Simulation summary

1. BaSrBiCl (P4/mmm): r2SCAN cell volume per atom 38.4 A^3/atom
2. HfZr4Ti3Si8 (Pm), +1.5% biaxial strain in the (001) plane: PET-MAD-S 1.6 (machine-learned potential) cell volume per atom 16.9 A^3/atom
3. Ti₂NbNiSi₈ (Pmm2, No. 25): PET-OMat-S (machine-learned potential) cell volume per atom 14.2 A^3/atom
4. CaLaScO4 (I4mm): MACE-MPA-0 (machine-learned potential) cell volume per atom 14.3 A^3/atom
5. ordered Sc₀.₈₇₅Al₀.₁₂₅N (C2/m, No. 12), -1.2% [100] uniaxial strain: SevenNet-0 (machine-learned potential) cell volume per atom 11.0 A^3/atom
6. In (Im-3m, No. 229): PBEsol cell volume per atom 25.7 A^3/atom; vs measured: In (I4/mmm): volume 26.14 Å³/atom (diffraction)
7. TiMoCSn (Pmm2, No. 25): PBE cell volume per atom 18.3 A^3/atom
8. SnS₂ (Fd-3m, No. 227): PBEsol cell volume per atom 23.1 A^3/atom
9. Na₂LiAg₂F₅ (Imm2, No. 44), pressurized to 3 GPa: PBE cell volume per atom 12.8 A^3/atom
10. TiSn₃Se₈ (P2/m, No. 10), ε_biax = +0.75% in the (100) plane: vdW-DF2 (remark: doubtful: it relaxed to a cell whose proportions differ from the given one's by over 8%) cell volume per atom 28.8 A^3/atom
11. ordered SnS₁.₇₅Se₀.₂₅ (R3m, No. 160), ε_biax = -1.6% in the (10-10) plane: PET-MAD-S 1.6 (machine-learned potential) cell volume per atom 23.5 A^3/atom
12. TaSiC₂ (R3m, No. 160): LDA cell volume per atom 12.0 A^3/atom
13. ordered Ga₀.₅Al₀.₅N (R3m, No. 160): PBE cell volume per atom 11.2 A^3/atom
14. Pb2GeSi (C222): PBEsol cell volume per atom 24.2 A^3/atom
15. PbReO₃ (P6₃mc, No. 186): vdW-DF-C09 cell volume per atom 14.7 A^3/atom
16. Hg6Se5Te (P3m1): SevenNet-0 (machine-learned potential) cell volume per atom 31.9 A^3/atom
17. Sr₂Fe₂O₅ (Ima2, No. 46), (100)-layered antiferromagnetic order: PBE (remark: doubtful) cell volume per atom 13.7 A^3/atom; vs measured: Sr2Fe2O5 (Ima2): volume 13.57 Å³/atom (diffraction)
18. SnCSiO₆ (P2, No. 3): LDA cell volume per atom 12.5 A^3/atom
19. NbP (I41md): revPBE cell volume per atom 16.1 A^3/atom
20. W4Ni3 (Fmm2): PBE cell volume per atom 14.0 A^3/atom
21. CrTaC₂ (R-3m, No. 166), (11-20)-layered antiferromagnetic order: PBEsol cell volume per atom 9.8 A^3/atom
22. rock-salt ZrS (Fm-3m, No. 225): PBEsol cell volume per atom 17.2 A^3/atom; vs measured: ZrS (P4/nmm): volume 19.88 Å³/atom (diffraction)
23. Ti3SnO8 (C2/m), +1.2% biaxial strain in the (001) plane: GFN1-xTB (tight binding) cell volume per atom 9.3 A^3/atom
24. CaZn₂O₃ (P3m1, No. 156): rigid-ion Morse (force field) cell volume per atom 13.7 A^3/atom
25. Na₂H₃CO₄F (P2₁/m, No. 11), ε_biax = +2% in the (010) plane: SevenNet-0 (machine-learned potential) cell volume per atom 10.7 A^3/atom
26. NaLiMn₄S₈ (F-43m, No. 216), pressurized to 10 GPa: PBEsol cell volume per atom 15.6 A^3/atom
27. TiWN2 (P3m1): PBEsol cell volume per atom 11.6 A^3/atom
28. Y₃ScO₆ (R3, No. 146), ε_biax = +1% in the (10-10) plane: LDA cell volume per atom 13.3 A^3/atom
29. BaAl2HfO6 (R32): PBE cell volume per atom 11.2 A^3/atom
30. PdS (P4₂/mmc, No. 131): r2SCAN cell volume per atom 18.9 A^3/atom; vs measured: PdS (P42/m): volume 17.07 Å³/atom (diffraction)
31. L12 Ni₃Fe: AM05 cell volume per atom 10.6 A^3/atom; vs measured: volume 11.14 Å³/atom (diffraction)
32. HfC (P6₃/mmc, No. 194), pressurized to 10 GPa: PBEsol cell volume per atom 12.5 A^3/atom